DFT results

Q: What does WC give for an atomically thin sheet of NiBrI (same cell size and shape as NiClI) (remark: doubtful)?
A: The ionization potential (IP) is 4.75 eV.

Task: estimate the r²SCAN result for CaAgAs (space group P63/mmc) (+2% axial strain in the [11-20] direction).
Answer: atomic volume 22.6 Å³/atom
As measured, unstrained CaAgAs (P-62m) has a volume of 21.32 Å³/atom (diffraction).